tetragonal Os₂Ge₃ (osmium germanide) (P4̄c2)
functional: DFT (r2SCAN)
cell volume per atom: 16 Å3/atom
experiment: volume = 15.02 Å³/atom (diffraction)

tetragonal ScVSi (scandium vanadium silicide) (P4/nmm)
functional: DFT (r2SCAN)
remark: the magnetic order is undecided
net magnetization: 0.2 μB per atom

orthorhombic cadmium orthogermanate (Cd₂GeO₄) (Pnma), (100) slab
functional: r2SCAN+rVV10
E_vac − E_CBM (semilocal DFT): 4.32 eV
semilocal ionization energy: 6.21 eV

α-PbO (P4/nmm), neutral O vacancy, O-rich
functional: r2SCAN+rVV10
formation energy E_f: 3.8 eV

TaMo2 (I4/mmm), (116) surface
functional: DFT (r2SCAN)
workfunction: 4.0 eV

orthorhombic Th₅AsSe₄(105) slab (Immm)
functional: DFT (PBEsol)
surface formation energy: 0.8 J/m^2

triclinic ScWO₄ (scandium tungsten oxide) (P1̄)
functional: r2SCAN+U
B_0: 189 GPa

rhombohedral HgCd₂O₃ (mercury cadmium oxide) (R3̄m)
functional: hybrid DFT (HSE06)
computed band gap E_g: 1.3 eV

orthorhombic BaLaGaO₄ (barium lanthanum gallium oxide) (P2₁2₁2₁)
functional: G₀W₀@r2SCAN
quasi-particle gap from single-shot GW: 6.49 eV

monoclinic Zn₂InPN₄ (Pc)
functional: r2SCAN+rVV10
density ρ: 6.01 g/cm^3
E_coh: 4.09 eV per atom

Rh10GeAs4 (R-3m), (01-15) surface
functional: DFT (r2SCAN)
workfunction: 4.6 eV

hexagonal AuScO₂ (gold scandium oxide) (P6₃/mmc), (101̄0) slab
functional: r2SCAN+U+rVV10
surface formation energy: 1.1 J/m^2

AgHg2GaTe4 (I-42m), (110) surface
functional: r2SCAN+rVV10
surface formation energy: 0.3 J/m^2

Cu16Mg7MnSn8Te32 (I-42m)
functional: r2SCAN+rVV10
density ρ: 5.53 g/cm^3
energy above the convex hull of competing phases: 27 meV/atom
E_coh: 3.31 eV per atom

Ba3Ag4Sn4 (Immm)
functional: DFT (r2SCAN)
cell volume per atom: 30 Å3/atom

HfNi4Au (F-43m), (111) surface, no spin
functional: DFT (r2SCAN)
surface formation energy: 2.3 J/m^2